Relaxed structures from a DFT study of Au on C's site in SiC (F-43m)

They can include metastable forms, forms that only their symmetry keeps from distorting, and reference structures, such as a clean host or a free molecule. Many lattices were held, and may come from another functional.

A supercell with the defect (1 Au, 31 C and 32 Si atoms, charge +1), relaxed in r2SCAN:
64
Lattice="0 8.7081 0 -8.7081 0 0 0 0 8.7081" pbc="T T T"
C -1.137 3.318 1.032
C -3.257 1.087 1.085
C -5.412 3.285 1.085
C -7.614 5.438 1.085
C -3.269 5.449 1.089
C -5.409 7.59 1.069
C -1.104 7.592 1.085
Au -7.814 1.286 1.284
Si -4.341 2.178 2.176
Si -6.515 4.367 2.177
Si -2.194 4.375 2.203
Si -8.705 6.521 2.176
Si -4.333 6.513 2.187
Si -2.186 8.696 2.177
Si -6.351 8.532 2.318
Si -0.45 2.631 2.629
C -1.137 1.034 3.316
C -5.412 1.088 3.283
C -7.561 3.318 3.316
C -3.293 3.268 3.266
C -5.435 5.447 3.265
C -1.088 5.474 3.266
C -7.615 7.592 3.283
C -3.267 7.616 3.265
Si -6.515 2.179 4.365
Si -2.194 2.205 4.373
Si -4.359 4.355 4.353
Si -0.024 4.375 4.373
Si -6.516 6.51 4.371
Si -2.175 6.539 4.353
Si -8.706 8.696 4.365
Si -4.33 8.697 4.371
C -7.614 1.087 5.435
C -3.269 1.092 5.447
C -5.435 3.267 5.445
C -7.619 5.449 5.447
C -3.261 5.441 5.439
C -5.434 7.615 5.44
C -1.087 7.616 5.445
C -1.088 3.268 5.472
Si -8.705 2.178 6.519
Si -4.333 2.189 6.511
Si -6.516 4.374 6.508
Si -2.175 4.355 6.537
Si -4.348 6.529 6.527
Si -0.009 6.513 6.511
Si -6.522 8.703 6.511
Si -2.193 8.697 6.508
C -5.409 1.071 7.588
C -1.104 1.088 7.59
C -7.615 3.285 7.59
C -3.267 3.267 7.614
C -5.434 5.443 7.613
C -1.087 5.447 7.614
C -7.599 7.59 7.588
C -3.262 7.615 7.613
Si -6.351 2.32 8.53
Si -0.14 8.532 8.53
Si -2.186 2.179 8.693
Si -8.706 4.367 8.693
Si -4.33 4.374 8.694
Si -6.522 6.513 8.7
Si -2.193 6.51 8.694
Si -4.333 8.703 8.7

A supercell with the defect (1 Au, 107 C and 108 Si atoms, charge +1), relaxed in r2SCAN:
216
Lattice="0 13.0622 0 -13.0622 0 0 0 0 13.0622" pbc="T T T"
Si -4.358 4.36 0
Si -2.183 6.534 0.001
C -1.14 3.315 1.027
C -7.613 1.085 1.086
C -3.267 1.089 1.09
C -9.766 3.284 1.084
C -5.446 3.267 1.084
C -11.975 5.443 1.09
C -7.61 5.452 1.09
C -3.285 5.46 1.09
C -9.794 7.619 1.087
C -5.447 7.625 1.088
C -1.09 7.622 1.085
C -11.971 9.79 1.086
C -7.61 9.787 1.084
C -3.275 9.788 1.091
C -9.767 11.943 1.074
C -1.107 11.946 1.085
C -5.442 11.97 1.087
Au -12.201 1.328 1.316
Si -8.682 2.177 2.176
Si -4.369 2.182 2.182
Si -10.874 4.376 2.179
Si -6.524 4.358 2.18
Si -2.209 4.384 2.213
Si -8.703 6.537 2.18
Si -4.365 6.542 2.182
Si -0.006 6.545 2.183
Si -10.88 8.7 2.18
Si -6.526 8.703 2.181
Si -2.181 8.702 2.18
Si -8.675 10.852 2.187
Si -4.361 10.88 2.181
Si 0.001 10.861 2.176
Si -6.522 13.057 2.18
Si -2.2 13.051 2.181
Si -10.72 12.9 2.309
Si -0.495 2.665 2.672
C -1.145 1.025 3.322
C -9.766 1.087 3.285
C -5.446 1.084 3.268
C -11.913 3.315 3.317
C -7.617 3.267 3.267
C -3.312 3.272 3.273
C -9.79 5.45 3.267
C -5.45 5.452 3.269
C -1.097 5.487 3.274
C -11.97 7.622 3.267
C -7.618 7.622 3.268
C -3.275 7.626 3.269
C -9.791 9.79 3.268
C -5.445 9.794 3.268
C -1.09 9.795 3.267
C -11.971 11.946 3.284
C -7.613 11.967 3.268
C -3.275 11.966 3.268
Si -4.357 0.002 4.361
Si -10.874 2.179 4.378
Si -6.524 2.18 4.358
Si -2.209 2.21 4.386
Si -8.707 4.357 4.357
Si -4.374 4.363 4.363
Si -0.036 4.384 4.386
Si -10.886 6.534 4.36
Si -6.532 6.535 4.358
Si -2.186 6.551 4.363
Si -8.702 8.701 4.361
Si -4.358 8.709 4.358
Si -0.003 8.702 4.358
Si -10.871 10.854 4.383
Si -6.524 10.879 4.361
Si -2.18 10.884 4.357
Si -8.675 13.047 4.384
Si -0.004 13.051 4.377
C -11.975 1.089 5.444
C -7.621 5.444 5.444
C -3.269 5.446 5.446
C -9.795 7.62 5.445
C -5.445 7.621 5.446
C -7.618 9.795 5.445
C -3.268 9.797 5.445
C -9.792 11.969 5.449
C -5.443 11.971 5.446
C -7.61 1.091 5.453
C -3.286 1.092 5.463
C -9.79 3.267 5.451
C -5.45 3.269 5.452
C -1.096 3.272 5.489
C -11.976 5.46 5.462
C -1.092 7.626 5.452
C -11.976 9.788 5.452
C -1.091 11.966 5.452
Si -2.184 0.002 6.534
Si -8.703 2.181 6.538
Si -4.365 2.181 6.542
Si -0.005 2.182 6.546
Si -10.886 4.36 6.535
Si -6.532 4.358 6.535
Si -8.707 6.533 6.532
Si -4.357 6.534 6.534
Si -0.005 6.542 6.542
Si -10.883 8.702 6.537
Si -6.529 8.706 6.534
Si -2.181 8.709 6.535
Si -8.702 10.879 6.538
Si -4.355 10.883 6.532
Si -0.004 10.88 6.538
Si -10.883 13.06 6.535
Si -6.524 13.059 6.538
Si -2.185 4.363 6.551
C -9.794 1.086 7.619
C -5.447 1.089 7.624
C -1.091 1.084 7.623
C -11.969 3.267 7.623
C -7.618 3.268 7.622
C -3.275 3.269 7.627
C -9.795 5.446 7.62
C -5.445 5.445 7.622
C -1.092 5.452 7.627
C -11.973 7.625 7.624
C -7.619 7.62 7.62
C -3.269 7.621 7.622
C -9.794 9.794 7.62
C -5.443 9.796 7.62
C -1.091 9.794 7.622
C -11.972 11.97 7.619
C -7.617 11.971 7.62
C -3.269 11.971 7.62
Si -10.879 2.18 8.699
Si -6.525 2.181 8.702
Si -2.181 2.18 8.701
Si -8.702 4.361 8.7
Si -4.358 4.358 8.709
Si -0.003 4.358 8.701
Si -10.882 6.538 8.701
Si -6.529 6.534 8.706
Si -2.181 6.535 8.709
Si -8.705 8.707 8.706
Si -4.357 8.706 8.706
Si -0.004 8.703 8.703
Si -10.881 10.881 8.701
Si -6.529 10.882 8.706
Si -2.184 10.879 8.701
Si -8.703 13.059 8.701
Si -4.361 13.059 8.701
Si -0.003 13.057 8.7
C -11.971 1.085 9.79
C -7.608 1.084 9.785
C -3.276 1.091 9.787
C -9.789 3.268 9.79
C -5.445 3.268 9.795
C -1.09 3.267 9.794
C -7.618 5.445 9.795
C -3.267 5.444 9.798
C -11.975 5.452 9.787
C -9.794 7.62 9.794
C -5.443 7.62 9.796
C -1.091 7.622 9.795
C -11.969 9.787 9.787
C -7.618 9.795 9.795
C -3.268 9.795 9.795
C -9.792 11.969 9.791
C -5.443 11.971 9.794
C -1.091 11.967 9.79
Si -8.672 2.186 10.849
Si -13.061 2.177 10.859
Si -4.361 2.181 10.88
Si -10.87 4.384 10.852
Si -6.523 4.361 10.879
Si -2.18 4.357 10.884
Si -8.701 6.538 10.878
Si -4.355 6.533 10.884
Si -0.003 6.537 10.88
Si -10.882 8.701 10.88
Si -6.529 8.707 10.882
Si -2.184 8.701 10.879
Si -8.703 10.881 10.88
Si -4.361 10.879 10.879
Si -0.01 10.852 10.852
Si -2.207 13.047 10.852
Si -10.879 13.058 10.857
Si -6.524 13.059 10.88
C -9.76 1.074 11.937
C -1.108 1.087 11.943
C -11.969 3.284 11.943
C -11.959 11.943 11.944
C -5.442 1.086 11.971
C -7.613 3.268 11.966
C -3.274 3.267 11.967
C -9.792 5.449 11.969
C -5.443 5.446 11.972
C -1.09 5.45 11.967
C -11.972 7.619 11.971
C -7.617 7.62 11.971
C -3.268 7.62 11.972
C -9.792 9.791 11.969
C -5.443 9.794 11.971
C -1.091 9.79 11.968
C -7.614 11.969 11.969
C -3.272 11.969 11.969
Si -10.716 2.307 12.893
Si -0.132 12.9 12.897
Si -8.675 4.384 13.047
Si -2.206 10.854 13.048
Si -6.522 2.18 13.056
Si -2.201 2.179 13.051
Si -0.002 4.376 13.051
Si -10.883 6.535 13.06
Si -6.524 6.538 13.059
Si -8.703 8.701 13.059
Si -4.36 8.702 13.06
Si -0.003 8.7 13.057
Si -10.881 10.858 13.058
Si -6.524 10.881 13.059
Si -8.68 13.058 13.056
Si -4.358 13.06 13.06

A supercell with the defect (1 Au, 31 C and 32 Si atoms, charge +1), relaxed in HSE06 with r2SCAN's correction to the forces for the k-mesh:
64
Lattice="0 8.6873 0 -8.6873 0 0 0 0 8.6873" pbc="T T T"
C -1.14 3.31 1.039
C -3.256 1.085 1.087
C -5.405 3.278 1.088
C -7.602 5.425 1.087
C -3.27 5.44 1.09
C -5.403 7.573 1.069
C -1.106 7.576 1.088
Au -7.807 1.298 1.292
Si -4.335 2.175 2.173
Si -6.505 4.358 2.174
Si -2.2 4.374 2.195
Si -4.329 6.502 2.185
Si -0.002 6.509 2.173
Si -2.185 8.679 2.175
Si -6.341 8.514 2.312
Si -0.462 2.631 2.633
C -1.145 1.036 3.316
C -5.407 1.086 3.278
C -7.554 3.31 3.312
C -3.288 3.261 3.263
C -5.43 5.435 3.262
C -1.091 5.458 3.263
C -7.604 7.576 3.278
C -3.265 7.599 3.262
Si -4.353 4.347 4.345
Si -2.173 6.526 4.345
Si -6.506 2.175 4.356
Si -2.202 2.197 4.374
Si -0.023 4.374 4.372
Si -6.505 6.499 4.363
Si -4.326 8.679 4.363
Si -0.003 8.679 4.356
C -7.603 1.085 5.428
C -3.271 1.088 5.442
C -5.429 3.26 5.437
C -7.605 5.44 5.442
C -3.259 5.429 5.431
C -5.428 7.597 5.431
C -1.09 7.599 5.437
C -1.091 3.261 5.46
Si -4.328 2.186 6.5
Si -0.001 2.175 6.507
Si -2.173 4.347 6.525
Si -6.505 4.365 6.497
Si -4.342 6.516 6.513
Si -0.013 6.502 6.501
Si -6.51 8.684 6.498
Si -2.191 8.679 6.498
C -5.4 1.066 7.572
C -1.106 1.086 7.579
C -7.603 3.278 7.577
C -3.265 3.26 7.601
C -5.427 5.43 7.599
C -1.09 5.435 7.602
C -7.584 7.573 7.575
C -3.259 7.597 7.599
Si -6.336 2.316 8.508
Si -0.14 8.514 8.513
Si -2.184 2.175 8.677
Si -4.325 4.365 8.676
Si -0.002 4.358 8.677
Si -6.51 6.5 8.682
Si -2.191 6.499 8.677
Si -4.326 8.684 8.682

A supercell with the defect (1 Au, 31 C and 32 Si atoms, charge +1), relaxed in PBEsol with r2SCAN's correction to the forces for the k-mesh:
64
Lattice="0 8.7165 0 -8.7165 0 0 0 0 8.7165" pbc="T T T"
Si -4.363 0.008 0.008
Si -2.203 2.189 0.013
Si -0.018 4.381 0.003
Si -6.548 6.529 0.01
Si -2.218 6.522 0.003
Au -7.508 1.136 0.971
C -3.288 1.096 1.106
C -1.128 3.302 1.091
C -5.392 3.351 1.135
C -7.643 5.452 1.106
C -3.274 5.461 1.103
C -5.435 7.599 1.095
C -1.16 7.578 1.131
Si -2.209 0.005 2.197
Si -4.363 2.194 2.194
Si -6.541 4.381 2.197
Si -2.209 4.383 2.201
Si -4.345 6.522 2.202
Si -0.021 6.523 2.201
Si -0.175 2.34 2.354
Si -6.38 8.489 2.417
C -5.444 1.101 3.308
C -1.129 1.095 3.308
C -7.628 3.302 3.307
C -3.28 3.273 3.286
C -1.108 5.446 3.287
C -5.458 5.459 3.288
C -7.668 7.578 3.339
C -3.28 7.628 3.288
Si -0.018 0.005 4.388
Si -6.551 2.189 4.382
Si -2.207 2.197 4.387
Si -4.368 4.367 4.367
Si -0.021 4.383 4.388
Si -6.54 6.522 4.397
Si -2.191 6.541 4.37
Si -4.35 8.709 4.391
C -5.46 3.278 5.449
C -7.643 1.096 5.467
C -3.271 1.094 5.45
C -1.107 3.273 5.459
C -7.641 5.461 5.453
C -3.283 5.454 5.462
C -5.462 7.632 5.463
C -1.109 7.628 5.459
Si -6.546 0.008 6.542
Si -4.343 2.208 6.522
Si -0.015 2.194 6.542
Si -6.533 4.396 6.519
Si -2.187 4.367 6.547
Si -4.37 6.549 6.549
Si -0.023 6.522 6.524
Si -2.212 8.709 6.529
C -5.406 1.078 7.585
C -1.129 1.101 7.623
C -3.27 3.278 7.639
C -7.672 3.351 7.571
C -5.458 5.465 7.637
C -1.109 5.459 7.637
C -7.632 7.599 7.614
C -3.284 7.632 7.641
Si -6.227 2.544 8.406
Si -0.238 8.49 8.559
Si -4.34 4.396 8.712

A supercell with the defect (1 Au, 31 C and 32 Si atoms, charge +1), relaxed in PBEsol with r2SCAN's correction to the forces for the k-mesh:
64
Lattice="0 8.7165 0 -8.7165 0 0 0 0 8.7165" pbc="T T T"
Si -4.357 0.01 0.008
Si -2.204 2.197 0.007
Si -0.016 4.385 0.007
Si -6.545 6.538 0.008
Au -7.559 1.02 1.021
C -3.284 1.102 1.103
C -5.413 3.332 1.124
C -1.127 3.304 1.093
C -7.641 5.461 1.103
C -3.277 5.454 1.101
C -5.422 7.599 1.09
C -1.155 7.59 1.124
Si -2.204 0.009 2.195
Si -4.357 2.198 2.196
Si -6.544 4.385 2.195
Si -2.205 4.386 2.2
Si -4.342 6.523 2.206
Si -0.017 6.538 2.196
Si -0.17 2.351 2.35
Si -6.297 8.478 2.468
C -5.413 1.122 3.334
C -1.127 1.091 3.306
C -7.631 3.304 3.306
C -3.277 3.281 3.283
C -5.456 5.455 3.286
C -1.104 5.454 3.283
C -7.661 7.59 3.334
C -3.277 7.633 3.286
Si -0.016 0.009 4.383
Si -6.544 2.197 4.383
Si -2.205 2.202 4.384
Si -4.366 4.369 4.367
Si -0.021 4.386 4.384
Si -6.532 6.524 4.395
Si -2.188 6.547 4.367
Si -4.343 8.713 4.395
C -7.641 1.102 5.463
C -3.277 1.099 5.456
C -5.456 3.284 5.457
C -1.104 3.281 5.456
C -7.638 5.454 5.456
C -3.281 5.458 5.46
C -5.458 7.635 5.465
C -1.107 7.633 5.457
Si -6.545 0.01 6.536
Si -4.342 2.207 6.522
Si -0.017 2.198 6.536
Si -6.532 4.396 6.523
Si -2.188 4.369 6.545
Si -0.026 6.523 6.522
Si -4.37 6.551 6.549
Si -2.215 8.713 6.523
C -5.422 1.088 7.601
C -1.155 1.122 7.592
C -7.661 3.332 7.592
C -3.277 3.284 7.635
C -5.458 5.463 7.637
C -1.107 5.455 7.635
C -7.627 7.599 7.601
C -3.286 7.635 7.637
Si -6.297 2.47 8.476
Si -0.289 8.478 8.476
Si -4.343 4.396 8.711
Si -2.215 6.524 8.711
